First-principles data

[DFT (PBE)] ilmenite-type LiTaO3 (R-3), (0001) surface, 14.5 Å film: E_vac − E_CBM = 2.2 eV
[DFT (PBEsol)] 1T-RhTe2 (P-3m1): electronic density of states near the Fermi level (within about 0.2 eV) = 0.532 states/eV per atom, mean carrier speed at the Fermi energy = 6.480 10⁵ m/s
[DFT (PBE)] Al4HfZrC5 (Cm), Ge replacing Al (Ge_Al) (site 2 of 4), substituted fraction x = 1/12: energy of substitution = 0.6 eV
[DFT (r2SCAN)] GeCS4 (I-4), Sb replacing Ge (Sb_Ge), substituted fraction x = 1/5: calculated largest gap near E_F = 0.940 eV, calculated HOMO-LUMO gap = 0.474 eV
[HSE06@PBE] Sn3SSe5 (R3): calculated bandgap = 1.1 eV [expt.: Sn3SSe5 (alloy, P-3m1): optical gap = 1.41 eV (300 K, piezoreflectance)]
[RPBE+D3] Mg3S2Te (P3m1), Sb substituting for Mg (next to 1 S and 3 Te), 1 in 12 (remark: doubtful: the moment doesn't fit the electron count, so bands are partly filled on this k-mesh): calculated largest gap near E_F = 0.714 eV, calculated HOMO-LUMO gap = 0.000 eV
[EAM (force field)] TiWAl4 (Amm2): lowest Γ-point phonon frequency excluding acoustic modes (imaginary reported as negative) = 105.7 cm⁻¹
[DFT (LDA)] ZrTiS4 (P-3m1), neutral Zr vacancy (V_Zr), cell size N_atoms = 24 (remark: doubtful: the moment doesn't fit the electron count, so bands are partly filled on this k-mesh): total magnetic moment per cell = 1.265 μ_B, largest on-site spin moment = 0.128 μ_B
[PBE+D3(BJ)] MgCd3Zn2S6 (P1): calculated largest gap near E_F = 1.692 eV, calculated HOMO-LUMO gap = 1.692 eV
[DFT (PBE)] platinum disulfide (PtS2) (P-3m1), two-dimensional (2D) nanosheet, 4L: calculated E_g (direct) = 1.012 eV
[DFT (PBE)] titanium dioxide (TiO2) (Pnma) (remark: doubtful: it includes the strain energy of another functional's geometry): formation energy from the elements = -3.0 eV per atom [expt.: TiO2 (rutile, P42/mnm): formation enthalpy = -944 kJ/mol (298 K)]
[revPBE] MnP-type NiSi (Pnma), (100) surface, 5.2 Å film: electronic density of states near the Fermi level (within about 0.2 eV) = 0.747 states/eV per atom
[SevenNet-0 (machine-learned potential)] Co3NiB2 (Fmm2) (remark: without LO-TO splitting): maximum zone-center phonon frequency (no LO-TO splitting) = 515 cm⁻¹
[DFT (PBEsol)] Ta2W3 (Fmmm): average volume per atom = 16 Å³ per atom
[DFT (PBEsol)] HfVO4 (Cmmm), neutral Hf-on-V antisite, 24-atom cell: total magnetic moment per cell = 3 μ_B, largest on-site spin moment = 1.188 μ_B
[DFT (PBE)] Pt5Pd2NiSi8 (Pm), Ga replacing Si (Ga_Si) (site 1 of 8), with 6.25% gallium: electronic density of states near the Fermi level (within about 0.4 eV) = 0.257 states/eV per atom
[DFT (r2SCAN)] Ge2Si (C2/m), (100) surface, 17.8 Å film, hydrogen-capped: E_vac − E_CBM = 3.4 eV
[r2SCAN+rVV10] Mg2AlIn (P2/m), Si replacing Al (Si_Al), substituted fraction x = 1/8: energy of substitution = 0.4 eV
[DFT (LDA)] TiNb3Mo2C3 (P3m1), Ta replacing Ti (Ta_Ti), substituted fraction x = 1/4 (remark: doubtful: it includes the strain energy of another functional's geometry): energy of substitution = 0.1 eV
[DFT (PBEsol)] Cs2PtH6 (Fm-3m), Sb replacing Pt (Sb_Pt), substituted fraction x = 1/4: energy of substitution = 4.8 eV
[HSE06@PBE] BaSrO2 (P4/mmm): calculated bandgap = 3.8 eV
[PBE+D3(BJ)] chromium(II) bromide (CrBr2) (C2/m), two-dimensional (2D) nanosheet, 4L (remark: not the ground state): cleaving energy = 0.3 J/m^2
[DFT (PBE)] GeSiN2O (P21), neutral N vacancy (V_N) (next to 1 Ge and 2 Si), 30-atom supercell, elemental reference states (remark: doubtful: it includes the strain energy of another functional's geometry): defect formation enthalpy ΔH_f = 4.2 eV
[DFT (PBE)] Pd6Si2Ge (P-6): formation energy from the elements = -0.6 eV per atom
[rSCAN] lithium zinc nitride (LiZnN), slab model of the (110) surface, thickness ~10 Å, In replacing the outermost Li atoms: calculated bandgap = 1.1 eV
[DFT (PBEsol)] Al4Hf3C6 (R-3m), neutral Hf vacancy (V_Hf) (site 2 of 2), cell size N_atoms = 52: electronic density of states near the Fermi level (within about 0.4 eV) = 0.256 states/eV per atom
[DFT (PBE)] PtFeCo3Ni3 (C2/m): calculated bandgap = 0.0 eV
[rSCAN] Li (Fm-3m): average volume per atom = 21 Å³ per atom [expt.: volume = 21.35 Å³/atom (diffraction)]
[DFT (PBEsol)] Nb (Im-3m), neutral H interstitial, 32-atom cell (remark: doubtful): electronic density of states near the Fermi level (within about 0.4 eV) = 1.288 states/eV per atom
[DFT (r2SCAN)] HfTiGeSi3 (C2) (remark: doubtful: it includes the strain energy of another functional's geometry): formation energy from the elements = -0.4 eV per atom
[DFT (PBEsol)] CaNiGeH(100) slab (P4/nmm), thickness t = 5.9 Å: calculated bandgap = 0.0 eV
[DFT (PBE)] TiNbCN(11-20) slab (R3m), thickness t = 6.2 Å: work function φ = 3.8 eV